1. C2GaTa (R3m): MACE-MPA-0 (machine-learned potential) volume 13 Å³ per atom
2. AuBr (P4_2/ncm): PBE+D3(BJ) volume 27 Å³ per atom [experimental value: volume = 28.02 Å³/atom (diffraction)]
3. CoFeLi2P2 (P-4m2), under biaxial strain of +0.5% in the (001) plane: CHGNet 0.3.0 (machine-learned potential) volume 13 Å³ per atom
4. tetragonal O3RuSr (I4/mcm), under biaxial strain of -0.8% in the (001) plane: PBEsol volume 12 Å³ per atom [experimental value: unstrained O3RuSr (Pnma): volume = 12.08 Å³/atom (diffraction)]
5. AlCo (P6_3/mmc), spin-paired calculation: LDA volume 11 Å³ per atom
6. A-site-ordered perovskite Cu3GdMn4O12: PBE+U volume 10 Å³ per atom
7. C2Co2Sm (Fddd): PBE volume 12 Å³ per atom
8. C2PbSi (P3m1): rSCAN volume 14 Å³ per atom